Task: estimate the TASK result for BaNNbO₂ (P4mm).
Answer: theoretical bandgap 2.4 eV
When BaNNbO2 (alloy, Pm-3m) is measured, the band gap is 1.79 eV (diffuse reflectance).

Task: estimate the DFT (r2SCAN) result for Ga₂Pd₂ScY (P3̄m1).
Answer: mean atomic volume 19 Å³/atom

Task: estimate the DFT (PBEsol) result for CTiV (P3m1) (1 + 1 superlattice).
Answer: mean atomic volume 12 Å³/atom

Task: estimate the DFT (PBEsol) result for CuGaMn (P6₃/mmc) (+0.8% biaxial strain in the (11-20) plane).
Answer: theoretical bandgap 0.0 eV

Task: estimate the DFT (PBEsol) result for CN₂OZr₄ (P2/m).
Answer: intrinsic resistivity at 300 K 18 micro-ohm cm

Task: estimate the rSCAN result for C₃Ca₃Se (Cmmm).
Answer: electron band mass 0.41 mₑ

Q: What does r2SCAN+SOC give for Mo₂V₃ (R3̄m) (-1.5% uniaxial strain along [0001])?
A: The mean atomic volume is 14 Å³/atom.

Q: What does vdW-DF-cx give for β-Ga₂O₃ (C2/m) (+3% biaxial strain in the (010) plane)?
A: The mean atomic volume is 11 Å³/atom.
Experiment gives unstrained Ga2O3 (C2/m) a volume of 10.44 Å³/atom (273 K, diffraction).

Q: What does MS1 give for Ca3GeO5 (P-43m)?
A: The electron band mass is 0.43 mₑ.

Task: estimate the hybrid DFT (HSE06) result for La3AlS (Pm-3m).
Answer: theoretical bandgap 0.0 eV

Q: What does mBJ give for K2NiF4-type Ba₂O₄Zr (-4.5% biaxial strain in the (001) plane, other dimensions held)?
A: The theoretical bandgap is 4.3 eV.

Q: What does MACE-MPA-0 (machine-learned potential) give for ScTaO4 (C2/m)?
A: The mean atomic volume is 14 Å³/atom.

Q: What does DFT (r2SCAN) give for F₆GaNb (Fm3̄m) (remark: doubtful)?
A: The electron band mass is 6.84 mₑ.

Task: estimate the HSE06@PBE result for half-Heusler LiZnAs (F-43m).
Answer: theoretical lowest direct bandgap 1.554 eV
In the lab, it shows a band gap of 1.51 eV (300 K, optical absorption edge).

Task: estimate the SOGGA result for GeNiPtSi (Pmm2) (remark: without LO-TO splitting).
Answer: highest-frequency Γ mode without LO–TO splitting 394 cm^-1

Task: estimate the DFT (PBEsol) result for GdScO3 (Pnma) (+3% uniaxial strain along [100], other dimensions held).
Answer: average nearest-neighbor distance 2.131 Å, minimum first-shell coordination distance d_min of Sc 2.095 Å and first-shell Sc bond distance (max.) 2.142 Å

Q: What does DFT (PBEsol) give for NNb₂Ta (Cmmm) (remark: without LO-TO splitting)?
A: The highest-frequency Γ mode without LO–TO splitting is 695 cm^-1.

Q: What does HSE06+D3(BJ) give for SiC (Cmmm) (at 2 GPa)?
A: The mean atomic volume is 14 Å³/atom.
In experiments on SiC (51-layer polytype, R3m) at ambient pressure, the volume is 10.34 Å³/atom (diffraction).

Task: estimate the hybrid DFT (HSE06) result for Ti2Al3 (C2/m).
Answer: enthalpy of formation -0.3 eV per atom

Q: What does MACE-MPA-0 (machine-learned potential) give for Al₄GeSb₂Te (I4̄2m)?
A: The enthalpy of formation is -0.2 eV per atom.

Q: What does DFT (r2SCAN) give for Sr2MgPbTe4 (P2/m)?
A: The enthalpy of formation is -1.3 eV per atom.

Q: What does hybrid DFT (HSE06) give for H₄LaLu (P4/mmm) (1 + 1 superlattice)?
A: The electronic density of states near the Fermi level (within about 0.4 eV) is 0.215 states/eV per atom.

Task: estimate the DFT (r2SCAN) result for AlHg₂KS₄ (I222).
Answer: electron band mass 0.30 mₑ

Q: What does DFT-LDA give for Hf3VC4 (Pm-3m)?
A: The theoretical bandgap is 0.0 eV.